With r²SCAN, we obtain for Sr3Al in P4/mmm a calculated band gap of 0.00 eV.

Calculations on Sr<sub>2</sub>SeH<sub>2</sub> in No. 139 with HSE yield a calculated band gap of 3.10 eV.

With HSE, we obtain for cubic hafnium(IV) nitride in No. 220 (-3% uniaxial strain along [110]) a calculated band gap of 1.87 eV. As measured, unstrained Hf3N4 (I-43d) has a band gap of 2.05 eV (soft X-ray absorption and emission spectroscopy).

With HSE, we obtain for LiNa<sub>5</sub>O<sub>6</sub> in No. 155 a calculated band gap of 3.66 eV.

Calculations on Zr<sub>3</sub>SiO<sub>8</sub> in No. 121 with GGA-PBEsol yield a calculated band gap of 3.99 eV.

Calculations on CaSr<sub>3</sub>S<sub>2</sub>O<sub>2</sub> in No. 65 with DSH yield a calculated band gap of 4.59 eV.

Calculations on W<sub>2</sub>BiCuO<sub>8</sub> in No. 1 (+1% biaxial strain in the (001) plane) with WC yield a calculated band gap of 1.25 eV. When unstrained W2BiCuO8 (P1) is measured, the band gap is 1.97 eV (powder, band-edge photoluminescence).

Calculations on PtTiSSe<sub>3</sub> in No. 6 with HSE12s yield a calculated band gap of 0.54 eV.